Calculated properties

We ran DFT-PBEsol on Au substituting for Cu (5-fold site) in SrCu2Sb2 (P4/nmm) (25% Au) and found that its average DOS within approximately ±0.4 eV of the Fermi level is 0.285 states/eV per atom.
We ran DFT-PBEsol on an In2AlAs3(010) slab (Imm2, orthorhombic) (12.6 Å film) and found that its valence band maximum below the vacuum level is 5.0 eV.
When a Mg3SSe2(100) slab (I-4m2, tetragonal) (4.1 Å film) is calculated with HSE06@PBE, the E_vac − E_CBM is 2.7 eV.
When Cd2Zn3O5 (Imm2, orthorhombic) is calculated with DFT-PBEsol, the formation energy is -1.3 eV/atom.
We ran PBE0@PBE on a GaPN2O(010) slab (Cm, monoclinic) (13.2 Å film) and found that its calculated direct gap Eg,dir is 5.377 eV.
When a neutral vacancy on the molybdenum sublattice (site 4 of 4) in Mo4SSe7 (P3m1, trigonal) (36-atom cell, from the pure elements) is calculated with PBE+D3(BJ), the formation energy E_f is 5.4 eV.
We ran DFT (LDA) on Ag3Au (P-3m1, trigonal) and found that its average DOS within approximately ±0.4 eV of the Fermi level is 0.266 states/eV per atom, its highest Gamma-point phonon wavenumber of the calculated cell is 186.9 cm-1 and its alloy formation energy referenced to the P63/mmc phases of gold and silver is -23.70 meV atom⁻¹.
We ran DFT-PBE on MgZn5O6 (P3m1, trigonal) and found that its electron effective mass is 0.18 m0.
We ran LAK on a (110) surface slab of BP (about 10 Å thick) and found that its valence band maximum below the vacuum level is 5.9 eV.
We ran r2SCAN+rVV10 on a Ga2Al3P4As(11-20) slab (R3m, rhombohedral) (7.8 Å film) (remark: doubtful: it includes the strain energy of another functional's geometry) and found that its E_surf is 1.1 J/m2.
We ran DFT-PBEsol on a substitutional fluorine impurity at the oxygen site (site 5 of 6) in Zn3InGaO6 (R3m, rhombohedral) (16.7% F) and found that its length of lattice vector a is 3.336 Å, its unit cell dimension c is 42.36 Å, its average bond length at the dopant site (4 nearest neighbors) is 2.357 Å and its change in average atomic volume is 5.396 %.
We ran DFT-HSE06 on a sheet of BiSbSeTe2 (C2/m) (1 layer) and found that its E_vac − E_CBM is 4.3 eV.
When Ba2ZnPBi (Ima2) is calculated with DFT-PBE, the mass density is 5.712 g cm⁻³, the mean nearest-neighbor separation is 2.927 Å, the length of lattice vector a is 6.848 Å, the b is 7.097 Å, the unit cell dimension c is 13.88 Å and the mean nearest-neighbour (NN) distance of phosphorus for a coordination number of 2 is 2.504 Å.
When Ru2Ni3Si10 (Immm, orthorhombic) is calculated with DFT-PBEsol, the volume per atom is 14 Å^3/atom.
We ran DFT-PBE on a GeHfO4(010) slab (P21/m, monoclinic) (3.9 Å film) and found that its calculated direct gap Eg,dir is 4.670 eV.
We ran DFT-PBEsol on a C54 TiSi2(001) slab (Fddd, orthorhombic) (8.5 Å film) and found that its average DOS within approximately ±0.2 eV of the Fermi level is 0.775 states/eV per atom.
We ran DFT (LDA) on a c-Si(111) slab (6.3 Å film, hydrogen-capped) and found that its calculated direct gap Eg,dir is 1.920 eV. Experiment gives bulk Si (Fd-3m) a smallest direct gap of 3.4 eV (298 K, at Γ).
We ran DFT-PBEsol on a Zn5S4Te(100) slab (I-4m2, tetragonal) (3.9 Å film) and found that its mean nearest-neighbor separation is 2.269 Å and its minimum interatomic distance is 2.228 Å.
When a neutral hafnium-on-silicon antisite (site 2 of 2) in HfZrSi2O8 (I-4, tetragonal) (24-atom cell) is calculated with DFT-PBE, the mean outward NN displacement Δr around the defect is 0.271 Å and the maximum host-atom displacement Δr_max is 0.276 Å.
When Li4SiGeO6 (Cm, monoclinic) is calculated with DFT-PBEsol, the harmonic mean of the directional hole effective masses is 2.568 m0, the Voigt–Reuss–Hill shear modulus is 45.15 GPa, the isotropic Young's modulus in the Voigt–Reuss–Hill (VRH) scheme is 113.2 GPa, the highest Gamma-point phonon wavenumber of the calculated cell is 1001 cm-1, the ΔH_mix relative to Li2GeO3 (Cmc21) and Li2SiO3 (Cmc21) is 2.343 meV atom⁻¹ and the polycrystalline Poisson's ratio ν (Hill average) is 0.254.
We ran WC on Zr2AlN (P63/mmc) and found that its average DOS within approximately ±0.4 eV of the Fermi level is 0.378 states/eV per atom.
We ran PBE+D3(BJ) on a neutral vacancy on the magnesium sublattice in MgZn2Te3 (Pmm2, orthorhombic) (24-atom cell, from the pure elements) (remark: doubtful: it includes the strain energy of another functional's geometry) and found that its formation energy E_f is 3.3 eV.
When a 2D slab of TaS2 (R-3m, rhombohedral) (2 layers) is calculated with WC, the electron work function is 5.1 eV. As measured, TaS2 (P63/mmc) has a work function of 5.6 eV.
When a neutral sulfur-on-selenium antisite (site 1 of 3) in MgCdSSe (Pmm2, orthorhombic) (24-atom cell, from the pure elements) is calculated with DFT-PBEsol, the formation energy E_f is -0.4 eV.
We ran PBEsol+D3(BJ) on a neutral vacancy on the phosphorus sublattice (site 3 of 8) in In3GaP4 (P3m1, trigonal) (48-atom cell) (remark: doubtful: the moment doesn't fit the electron count, so bands are partly filled on this k-mesh) and found that its total magnetic moment per cell is 0.556 μ_B and its highest spin moment of any atom is 0.055 μ_B.
When a Sn2SiGe3(11-20) slab (P3m1, trigonal) (6.3 Å film, hydrogen-capped) is calculated with rev-vdW-DF2, the E_vac − E_CBM is 3.6 eV.
We ran PBEsol+D3(BJ) on a 2D slab of Sb2S3 (R-3m, rhombohedral) (3 layers) and found that its electron effective mass is 0.15 m0.
We ran rVV10 on Ge2SSe (P21/m, monoclinic) and found that its harmonic mean of the directional hole effective masses is 0.565 m0.
When WSiC2 (P3m1, trigonal) is calculated with PET-OMat-S (machine-learned potential), the volume per atom is 12 Å^3/atom.
When a neutral vacancy on the carbon sublattice (site 1 of 2) in Ti4C3N (R-3m, rhombohedral) (32-atom cell, from the pure elements) is calculated with DFT-r2SCAN (remark: doubtful: it includes the strain energy of another functional's geometry), the formation energy E_f is 1.4 eV.
When a cotunnite-type CaH2(010) slab (7.1 Å film) is calculated with DFT-PBEsol, the E_surf is 0.7 J/m2.
When a Hf2PtCu(110) slab (P4/mmm, tetragonal) (9.4 Å film) is calculated with RPBE, the average DOS within approximately ±0.2 eV of the Fermi level is 0.957 states/eV per atom.